Task: estimate the PET-OMat-S (machine-learned potential) result for Hg substituting for Ga in Mg2GaSbN4 (Pmn21) (1 in 4).
Answer: substitution energy 4.0 eV

Task: estimate the r²SCAN+rVV10 result for the (11-20) surface plane of rhombohedral AuPt<sub>2</sub>Fe (#166) (5.5 Å film).
Answer: work function 5.0 eV

Task: estimate the GGA-PBEsol result for a Co dopant on a Ru site in L12 Ru<sub>3</sub>Nb (8.33% Co).
Answer: N(E) within ~0.4 eV of E<sub>F</sub> 1.097 states/eV per atom

Task: estimate the optB88-vdW result for the (11-20) surface of Ti2GaC (R3m) (4.6 Å film).
Answer: N(E) within ~0.2 eV of E<sub>F</sub> 0.868 states/eV per atom

As measured, bulk NiS2 (pyrite, Pa-3) has a band gap of 0.3 eV.
Q: What does rVV10 give for a sheet of monoclinic NiS<sub>2</sub> (#14) (1 layer)?
A: The theoretical band gap is 0.9 eV.

Q: What does r²SCAN give for the (100) surface plane of tetragonal Pd<sub>8</sub>Cr (#139) (8.2 Å film) (remark: not the ground state)?
A: The average distance from each atom to its closest neighbor is 2.688 Å, the film thickness measured between the outermost atomic centers is 6.767 Å and the min. internuclear distance is 2.672 Å.

Task: estimate the GGA-PBEsol result for tetragonal Al<sub>2</sub>InTi<sub>3</sub> (#123).
Answer: bulk modulus 116 GPa

Q: What does r²SCAN+D3(BJ)-ATM give for TaSn2 (Fddd)?
A: The N(E) within ~0.4 eV of E<sub>F</sub> is 0.467 states/eV per atom.

Task: estimate the TASK result for a sheet of monoclinic TiZrHfTe<sub>6</sub> (#8) (1 layer).
Answer: N(E) within ~0.2 eV of E<sub>F</sub> 0.242 states/eV per atom

Task: estimate the DFT-LDA result for the (100) surface plane of tetragonal CaRbSb (#129) (13.3 Å film).
Answer: electron affinity χ 2.2 eV

Task: estimate the r²SCAN result for V3S4 (P63/m).
Answer: N(E) within ~0.4 eV of E<sub>F</sub> 0.508 states/eV per atom

Q: What does r²SCAN give for tetragonal InCu<sub>2</sub>Rh (#119)?
A: The N(E) within ~0.4 eV of E<sub>F</sub> is 0.358 states/eV per atom.

Task: estimate the GGA-PBEsol result for a P dopant on an O site (next to 4 La) in orthorhombic SnLa<sub>2</sub>O<sub>5</sub> (#55) (1 in 20).
Answer: total spin magnetic moment of the cell 1 μ_B and largest atomic spin magnetic moment 0.452 μ_B

Task: estimate the PBEsol+DMFT result for a Mn dopant on an Ag site in hexagonal Fe<sub>2</sub>CuAgO<sub>4</sub> (#187) (1 in 4).
Answer: maximum dynamically screened moment of a d shell in the paramagnetic state 4.744 μ_B and maximum equal-time d-shell moment 4.768 μ_B

Task: estimate the GGA-PBEsol result for the (111) surface plane of cubic SnSc<sub>3</sub> (#221) (5.1 Å film).
Answer: work function 3.7 eV

In experiments on bulk NaAsS2 (P21/c), the band gap is 2.23 eV.
Q: What does HSE give for the (001) surface plane of monoclinic NaAsS<sub>2</sub> (#15) (11.0 Å film)?
A: The theoretical band gap is 2.0 eV.